Computed values

PBE+U predicts that Ca4Cr6ReO16 [C2] has a unit-cell edge length a of 14.07 Å, a b-axis lattice constant of 8.725 Å, a cell parameter along the c axis of 9.951 Å and a conventional unit-cell parameter β of 134.3 degrees.
DFT (PBEsol) gives MoAg [Cmmm] (+1.2% biaxial strain in the (010) plane) a unit-cell edge length a of 3.741 Å, a b-axis lattice constant of 3.696 Å, a cell parameter along the c axis of 4.568 Å, a density of 10.72 g/cm3, a mean nearest-neighbor separation of 2.630 Å and a shortest bond length from Ag to its first coordination sphere of 2.630 Å.
DFT (PBE) gives trigonal Te [P3121] (-2% biaxial strain in the (0001) plane) a unit-cell edge length a of 4.420 Å, a cell parameter along the c axis of 6.037 Å, a density of 6.222 g/cm3, a mean nearest-neighbor separation of 2.907 Å, a shortest bond length from Te to its first coordination sphere of 2.907 Å and a longest center-to-vertex distance in the Te coordination polyhedron of 3.454 Å. As measured, unstrained Te (hexagonal chains, P3121) has a density of 6.25 g/cm³ (298 K). As measured, unstrained Te (trigonal (A8), P3121) has a = 4.457, c = 5.927 Å.
DFT (PBEsol) gives α-rhombohedral B (uniaxial strain ∥ [1-100]: +1.5%) a unit-cell edge length a of 4.929 Å, a cell parameter along the c axis of 12.49 Å, a density of 2.480 g/cm3, a mean nearest-neighbor separation of 1.723 Å, a shortest bond length from B to its first coordination sphere of 1.668 Å and a longest center-to-vertex distance in the B coordination polyhedron of 2.028 Å. When unstrained B (phase not stated) is measured, the density is 2.36 g/cm³ (fibre). When unstrained B (α-rhombohedral, R-3m) is measured, a = 4.91, c = 12.57 Å.
DFT (PBE) predicts that ferruccite (NaBF4) (+2% (001) biaxial strain) has a unit-cell edge length a of 7.073 Å, a cell parameter along the c axis of 6.880 Å, a density of 2.327 g/cm3, a mean nearest-neighbor separation of 1.569 Å, a shortest bond length from B to its first coordination sphere of 1.415 Å and a longest center-to-vertex distance in the B coordination polyhedron of 1.423 Å. Experimentally, NaBF4 (Cmcm) has a = 6.837, b = 6.262, c = 6.792 Å (diffraction, on the paper's own axes). Experimentally, unstrained NaBF4 (Cmcm) has a density of 2.47 g/cm³ (293.15 K).
DFT (PBEsol) gives InGaSe2 [I222] (uniaxial strain ∥ [010]: -0.5%) a unit-cell edge length a of 6.484 Å, a b-axis lattice constant of 7.699 Å, a cell parameter along the c axis of 7.808 Å, a density of 5.837 g/cm3, a mean nearest-neighbor separation of 2.658 Å and a shortest bond length from Ga to its first coordination sphere of 2.443 Å.
DFT (PBEsol) gives TaNbV2N4 [Pmm2] a unit-cell edge length a of 2.848 Å, a b-axis lattice constant of 5.498 Å, a cell parameter along the c axis of 4.900 Å, a density of 9.344 g/cm3, a mean nearest-neighbor separation of 2.119 Å and a shortest bond length from N to its first coordination sphere of 2.116 Å.
DFT (LDA) predicts that SnSi2Ge3 [Imm2] (uniaxial strain ∥ [010]: -2%) has a unit-cell edge length a of 4.018 Å, a b-axis lattice constant of 11.79 Å, a cell parameter along the c axis of 5.728 Å, a density of 4.808 g/cm3, a mean nearest-neighbor separation of 2.399 Å and a shortest bond length from Si to its first coordination sphere of 2.361 Å.
DFT (PBE) gives LaBiAl2O6 [R32] (-3% (0001) biaxial strain) a unit-cell edge length a of 5.261 Å, a cell parameter along the c axis of 13.37 Å, a density of 7.737 g/cm3, a mean nearest-neighbor separation of 1.998 Å, a shortest bond length from O to its first coordination sphere of 1.893 Å and a longest center-to-vertex distance in the O coordination polyhedron of 1.902 Å.
DFT (PBE) gives InGaAl2O6 [R3] a unit-cell edge length a of 5.054 Å, a cell parameter along the c axis of 13.74 Å, a density of 5.484 g/cm3, a mean nearest-neighbor separation of 1.929 Å, a shortest bond length from Ga to its first coordination sphere of 1.951 Å and a longest center-to-vertex distance in the Ga coordination polyhedron of 2.174 Å.
rVV10 gives Sn5Ge3O8 [Cm] a unit-cell edge length a of 5.412 Å, a b-axis lattice constant of 5.402 Å, a cell parameter along the c axis of 19.07 Å, a density of 5.595 g/cm3, a mean nearest-neighbor separation of 2.118 Å and a conventional unit-cell parameter β of 90.05 degrees.
DFT (PBE) predicts that hexagonal WC (at p = 4 GPa) has a unit-cell edge length a of 2.911 Å, a cell parameter along the c axis of 2.840 Å, a density of 15.60 g/cm3, a mean nearest-neighbor separation of 2.200 Å, a shortest bond length from C to its first coordination sphere of 2.200 Å and a longest center-to-vertex distance in the C coordination polyhedron of 2.200 Å. Experimentally, WC (P-6m2) at ambient pressure has a = 2.906, c = 2.836 Å (298 K, grains in Co-bonded hard alloy, nitrided, X-ray diffraction). Experimentally, WC (hexagonal, P-6m2) at ambient pressure has a density of 15.8 g/cm³ (X-ray density).